DFT results

compound; symmetry; system; method; remark; result; experiment
In3GaAs2Sb2; Pm; point defect Te_As (5-fold site), substitution level 1/8; PBEsol; -; "lattice constant a 6.226 angstrom; unit-cell edge length b 5.668 angstrom; cell length c 6.261 angstrom; average distance from the dopant site to its 5 nearest neighbors 3.000 angstrom; relative change in mean atomic volume 1.608 %"; -
orthorhombic tridymite (SiO2); C2221; point defect Va_O^0 (site 2 of 3), supercell of 36 atoms, under silicon-rich conditions; PBEsol; -; formation energy 0.64 eV; -
Zn2SnGeO6; R3; -; r²SCAN; doubtful: it includes the strain energy of another functional's geometry; enthalpy of formation -1.72 eV atom⁻¹; -
hexagonal GaP; -; -; r²SCAN; -; V/N 20.3 A^3/atom; GaP (F-43m): volume = 20.24 Å³/atom (diffraction)
Sn4S5Te2Se; Cm; -; r²SCAN; -; V/N 26.9 A^3/atom; -
MgHgZnTe3; P3m1; point defect Hg_Zn^0, 24-site supercell; PBEsol; -; "avg. 1NN radial relaxation around the defect (+ outward, − inward) 0.133 angstrom; maximum host-atom displacement 0.137 angstrom"; -
As2Se3; P21/c; -; HSE06; doubtful: the k-points may have missed a band edge, or a crossing of bands; calculated Eg (direct) 1.847 eV; As2Se3 (phase not stated): smallest direct gap = 2.0 eV (single crystal, 300 K, optical absorption)
W2SSe3; P-6m2; point defect I_Se (site 3 of 3), substitution level 1/18; r2SCAN+D3(BJ); -; "lattice constant a 3.271 angstrom; cell length c 26.03 angstrom; average distance from the dopant site to its 3 nearest neighbors 2.802 angstrom; relative change in mean atomic volume 1.229 %"; -
TaSnS4; P2/m; sheet, 1L; r2SCAN+D3(BJ)-ATM; -; cleavage energy 0.27 J m-2; -
AgTlTe; Pnma; (010) face, 9.7-Å-thick slab; LDA; -; calculated energy gap 0.88 eV; -
IrNiGe2; Pmn21; (100) face, 3.6-Å-thick slab; LDA; doubtful: it includes the strain energy of another functional's geometry; specific surface energy 1.52 J m-2; -
WMoSTe3; P3m1; point defect Sb_Te (site 1 of 3), dopant: Sb, 8.33%; HSE06; doubtful; "total magnetization of the cell 0.000 μB; largest single-site spin moment (m_max) 0.000 μB"; -
TiS; -; (11-20) film, about 11 Å thick, with O for the outermost S; PBEsol; -; work function 3.14 eV; -
ScInAl2N4; P2/m; point defect Al_In^0, 32-atom host supercell, chemical potentials taken from the elemental phases; PBE; -; formation energy -3.05 eV; -
InGaSSe; R3m; sheet, 1L; PBE+D3(BJ); doubtful; E_vac − E_CBM 4.49 eV; -
Li3As; Pm-3m; (111) face, 6.8-Å-thick slab; PBEsol; -; "mean nearest-neighbor separation 2.674 angstrom; film thickness (nucleus to nucleus) 4.412 angstrom; shortest interatomic distance d_min 2.666 angstrom"; -
rhombohedral BaTiO3; -; -; rigid-ion Morse (force field); doubtful; V/N 12.8 A^3/atom; volume = 12.83 Å³/atom (diffraction)
CoAl; P4/mmm; point defect Ge_Al, -0.5% biaxial strain in the (001) plane, 1/16 doping; PBE; doubtful; "electronic DOS in a window of about ±0.4 eV centered on the Fermi energy 0.499 states/eV per atom; spin polarisation near the Fermi level 8.24 %; total magnetization of the cell 1.015 μB"; -
CdI2-type HfS2; -; point defect Hf_i^0, supercell of 27 atoms, under hafnium-rich conditions; r2SCAN+rVV10; doubtful: it includes the strain energy of another functional's geometry; formation energy -1.09 eV; -
InGaPSb; Pmm2; point defect As_Sb, substitution level 1/8; PBE; -; "lattice constant a 4.232 angstrom; unit-cell edge length b 4.292 angstrom; cell length c 6.103 angstrom; average distance from the dopant site to its 4 nearest neighbors 2.589 angstrom; relative change in mean atomic volume -1.402 %"; -
Hg3AsSe3SI; P63mc; neutral Se-on-Hg antisite, 36-atom cell; PBE; -; "avg. 1NN radial relaxation around the defect (+ outward, − inward) -0.004 angstrom; maximum host-atom displacement 1.025 angstrom"; -
Ge2Si3; P-1; -; GFN1-xTB (tight binding); -; "calculated largest spacing between adjacent energy levels near the Fermi level 0.318 eV; calculated energy gap between occupied and unoccupied states 0.318 eV"; -
LaYAl2O6; R32; point defect Pb_Al, substitution level 1/8; PBEsol; -; "total magnetization of the cell 1 μB; largest single-site spin moment (m_max) 0.242 μB"; -
Hf3ZrO8; Pmm2; point defect Sc_Hf (site 1 of 2), substitution level 1/6; r²SCAN; -; "calculated largest spacing between adjacent energy levels near the Fermi level 4.992 eV; calculated energy gap between occupied and unoccupied states 0.000 eV"; -